Crystal	Symmetry	System	Theory	Remark	Maximum zone-center phonon frequency (no LO-TO splitting) [cm^-1]	experiment
intermetallic FeNi5	P-62m, hexagonal	-	DFT-r2SCAN	without LO-TO splitting	293	-
Sn2Si2CGe3	Pmm2	-	DFT-r2SCAN	without LO-TO splitting	494	-
intermetallic ZrIn3	I4/mmm, tetragonal	-	DFT-PBEsol	without LO-TO splitting	186	-
CdPbTeO6	P312	-	BEEF-vdW	without LO-TO splitting	617	-
Ga3AlBP5	R3m, rhombohedral	ε_[11-20] = -2.25%, uniaxial	DFT-HSE06	without LO-TO splitting	728	-
elpasolite Cs2LiYCl6	Fm-3m	-	DFT-PBEsol	without LO-TO splitting	281	-
ordered LiTe0.5S1.5	Cc, monoclinic	-	PET-OMAD-S (machine-learned potential)	without LO-TO splitting	340	LiTe0.5S1.5 (P21/c): highest zone-centre phonon 364 cm⁻¹ (powder, FT-Raman spectroscopy)
intermetallic Mg2Co3In	Cmmm, orthorhombic	-	DFT-HSE06	doubtful: the run may have ended in a false, metastable or unconverged electronic or spin state; without LO-TO splitting	323	-